Q: What does r2SCAN+rVV10 give for CdCl2-type cadmium bromide?
A: The mean atomic volume is 29 Å^3/atom.

Task: estimate the r2SCAN meta-GGA result for Zr₂TcCo (space group Fm-3m, cubic).
Answer: mean atomic volume 17 Å^3/atom

Task: estimate the r2SCAN meta-GGA result for La₂Al₃Si (space group Pmm2, orthorhombic).
Answer: mean atomic volume 24 Å^3/atom

Task: estimate the r2SCAN meta-GGA result for AcTlSi (space group Imma, orthorhombic).
Answer: mean atomic volume 28 Å^3/atom

Q: What does r2SCAN meta-GGA give for Tl₂Pb₅Bi₂Te₁₀ (space group R-3m, rhombohedral)?
A: The mean atomic volume is 35 Å^3/atom.

Q: What does r2SCAN meta-GGA give for Zn4S3 (space group P-43m)?
A: The mean atomic volume is 19 Å^3/atom.

Task: estimate the r2SCAN meta-GGA result for Ba3AuH5 (space group Cmcm).
Answer: mean atomic volume 21 Å^3/atom

Q: What does DFT (PBE) give for B2 LaAg?
A: The mean atomic volume is 28 Å^3/atom.
As measured, LaAg (Pm-3m) has a volume of 26.58 Å³/atom (diffraction).

Q: What does DFT (PBE) give for RbAu₅Sn₄ (space group P-3m1, trigonal)?
A: The mean atomic volume is 27 Å^3/atom.

Task: estimate the r2SCAN+rVV10 result for rosiaite-type lead metaantimonate.
Answer: mean atomic volume 15 Å^3/atom
Experimentally, it has a volume of 14.49 Å³/atom (diffraction).

Task: estimate the r2SCAN meta-GGA result for PtIn6Ge2O9 (space group Fm-3m).
Answer: mean atomic volume 14 Å^3/atom
Experimentally, it has a volume of 14.14 Å³/atom (293 K, diffraction).

Q: What does r2SCAN meta-GGA give for Pd₄Bi (space group I4/m, tetragonal)?
A: The mean atomic volume is 17 Å^3/atom.